First-principles data

When Hf3SnO8 in C2/m is calculated with DFT (r2SCAN), the lowest q = 0 optical phonon frequency ν$_{opt}$ (minus sign if imaginary) is 82.64 cm^-1.
We ran DFT (LDA) on AgPCO in P2$_{1}$/m, no. 11 and found that its bulk elastic modulus is 15 GPa.
We ran DFT (PBEsol) on sodium thioarsenate (Na$_{3}$AsS$_{4}$) in Pmn2$_{1}$, no. 31 and found that its one-third of the trace of the high-frequency dielectric tensor is 3.538 and its mean long-wavelength refractive index is 1.881.
We ran WC on SnSrF$_{6}$ in P312, no. 149 and found that its single-crystal elastic constant C33 is 58.79 GPa, its single-crystal elastic constant C44 is 30.68 GPa, its Poisson's ratio ν$_{H}$ in the Hill approximation is 0.328, its longitudinal sound velocity v$_{l}$ (polycrystalline) is 3.321 km/s, its transverse sound velocity v$_{t}$ of the polycrystalline aggregate is 1.681 km/s and its Debye characteristic temperature from elastic data is 215.9 K.
When InNiSb in F-43m is calculated with DFT (LDA) (remark: without LO-TO splitting), the highest-frequency Γ mode without LO–TO splitting is 163 cm^-1.
When CdAg$_{2}$GeSeTe$_{3}$ in Cm, no. 8 is calculated with hybrid DFT (HSE06), the calculated E$_{g}$ is 0.58 eV.
When GaAlP2 in R-3m (+1% biaxial strain in the (0001) plane) is calculated with DFT (PBEsol), the strain energy is 2.087 meV atom⁻¹ and the direction-averaged in-plane stress σ$_{ip}$ (positive for tension) is 1.732 GPa.
When Cu2GaBTe4 in I-4 (-0.5% uniaxial strain along [100]) is calculated with rev-vdW-DF2, the calculated E$_{g}$ is 0.52 eV.
We ran PET-MAD-S 1.6+D3(BJ) (machine-learned potential) on Ga3B2P5 in Imm2 and found that its lowest q = 0 optical phonon frequency ν$_{opt}$ (minus sign if imaginary) is 100.1 cm^-1, its Tr(κ$_{L}$)/3 at 300 K is 52.24 W/m-K and its average lattice thermal conductivity of the isotopically pure crystal at 300 K is 55.38 W/m-K.
We ran SevenNet-0 (machine-learned potential) on CuHg2GaSe4 in I-4 and found that its lowest q = 0 optical phonon frequency ν$_{opt}$ (minus sign if imaginary) is 29.21 cm^-1.
We ran PET-MAD-S 1.6 (machine-learned potential) on Ga$_{3}$InBa in I$\bar{4}$m2, no. 119 and found that its G$_{H}$ is 28.60 GPa, its Young's modulus E in the Hill approximation is 71.18 GPa, its single-crystal elastic constant C11 is 71.58 GPa, its single-crystal elastic constant C12 is 34.61 GPa, its single-crystal elastic constant C13 is 30.14 GPa and its single-crystal elastic constant C33 is 85.42 GPa.
When tungsten (W) is calculated with hybrid DFT (HSE06), the DOS near E$_{F}$ (about ±0.4 eV) is 0.330 states/eV per atom.
When unstrained LuH2 (cubic fluorite, Fm-3m) is measured, the resistivity is 9.3 μΩ cm (295 K, four-probe resistivity). When fluorite-type lutetium dihydride in Fm$\bar{3}$m, no. 225 (sheared by +1.5% between the [001] and [110] axes) is calculated with DFT (PBEsol), the resistivity ρ at 300 K is 11.6 micro-ohm cm.
When GeSb$_{2}$Se$_{2}$Te$_{2}$ in R$\bar{3}$m, no. 166 is calculated with PET-OMat-S (machine-learned potential), the G$_{H}$ is 19.62 GPa, the Young's modulus E in the Hill approximation is 52.48 GPa, the single-crystal elastic constant C11 is 82.38 GPa, the single-crystal elastic constant C12 is 45.19 GPa, the single-crystal elastic constant C13 is 37.42 GPa and the single-crystal elastic constant C33 is 79.68 GPa.
We ran DFT (r2SCAN) on LuLiC in F$\bar{4}$3m, no. 216 (with the lattice vectors of LiScC) and found that its calculated E$_{g}$ is 0.96 eV.
When Mg2SSe in P-4m2 (-1.2% uniaxial strain along [001]) is calculated with DFT (r2SCAN), the avg. transverse strain ε$_{T}$ is 0.492 %.
We ran DFT (r2SCAN) on ordered Mg$_{0.5}$Zn$_{0.5}$S$_{0.25}$Te$_{0.75}$ in Cm, no. 8 and found that its lowest q = 0 optical phonon frequency ν$_{opt}$ (minus sign if imaginary) is 44.52 cm^-1, its one-third of the trace of the high-frequency dielectric tensor is 5.938 and its mean long-wavelength refractive index is 2.437.
When WVC in P-3m1 is calculated with DFT (r2SCAN), the resistivity ρ at 300 K is 13.2 micro-ohm cm.
When Ti$_{3}$SnS$_{8}$ in C2/m, no. 12 is calculated with r2SCAN+D3(BJ), the mean atomic volume is 20.2 A^3/atom.
We ran r2SCAN+D4 on Te$_{2}$P$_{2}$S in R$\bar{3}$m, no. 166 and found that its mean atomic volume is 23.3 A^3/atom.
We ran DFT (LDA) on CsKBr2 in Fm-3m (on the lattice of RbKBr2) and found that its calculated E$_{g}$ (direct) is 4.847 eV.
We ran HSE12s on ordered Sc$_{0.75}$Al$_{0.25}$N in I4/mmm, no. 139 and found that its calculated E$_{g}$ (direct) is 1.578 eV.
We ran PET-OMAD-S+D3(BJ) (machine-learned potential) on ordered MgS$_{0.5}$Te$_{0.5}$ in I$\bar{4}$2d, no. 122 and found that its Tr(κ$_{L}$)/3 at 300 K is 5.401 W/m-K, its in-plane (⊥ c) lattice thermal conductivity at 300 K is 5.515 W/m-K, its κ$_{ph}$ ∥ c at 300 K is 5.173 W/m-K and its average lattice thermal conductivity of the isotopically pure crystal at 300 K is 5.545 W/m-K.
When tin niobate (SnNb$_{2}$O$_{6}$) in C2/c, no. 15 (-4.5% equibiaxial strain in (001), other strain components zero) is calculated with DFT (r2SCAN), the low-frequency dielectric constant is 47.9.
We ran r2SCAN+D3(BJ) on Ga2S5 in C2/m and found that its mean atomic volume is 21.3 A^3/atom.
When gamma-molybdenum monocarbide (under biaxial strain of +3% in the (10$\bar{1}$0) plane) is calculated with PET-OMAD-S (machine-learned potential), the lowest q = 0 optical phonon frequency ν$_{opt}$ (minus sign if imaginary) is 512.4 cm^-1.
We ran WC on CoMo$_{2}$Ta$_{3}$ in P4/mmm, no. 123 (remark: doubtful: it includes the strain energy of another functional's geometry) and found that its formation energy is -0.15 eV per atom.
We ran SevenNet-0 (machine-learned potential) on SnPtMg$_{2}$ in P6$_{3}$/mmc, no. 194 and found that its single-crystal elastic constant C44 is 23.41 GPa, its Poisson's ratio ν$_{H}$ in the Hill approximation is 0.391, its longitudinal sound velocity v$_{l}$ (polycrystalline) is 4.110 km/s, its transverse sound velocity v$_{t}$ of the polycrystalline aggregate is 1.736 km/s and its Debye characteristic temperature from elastic data is 216.0 K.
When AlCd$_{2}$KSe$_{4}$ in I$\bar{4}$, no. 82 (external pressure of 2 GPa) is calculated with DFT (r2SCAN), the lattice constant a is 6.020 Å, the c is 12.65 Å, the volumetric mass density is 4.396 g/cm^3, the average nearest-neighbor distance is 2.526 Å and the average distance from the K site to its 4 nearest neighbors is 2.979 Å.
We ran r2SCAN+rVV10 on NiCo$_{2}$ScC in P4/mmm, no. 123 and found that its calculated E$_{g}$ is 0.00 eV.
In experiments on CaSe (NaCl structure, Fm-3m), the smallest direct gap is 4.9 eV (2 K, at X). We ran r2SCAN+SOC on calcium selenide (CaSe) in P6$_{3}$/mmc, no. 194 and found that its calculated E$_{g}$ (direct) is 2.789 eV.
When H$_{2}$HgF$_{4}$ in C2/m, no. 12 is calculated with HSE06+D3 (remark: doubtful: two programs disagree under rVV10), the calculated E$_{g}$ (direct) is 4.790 eV.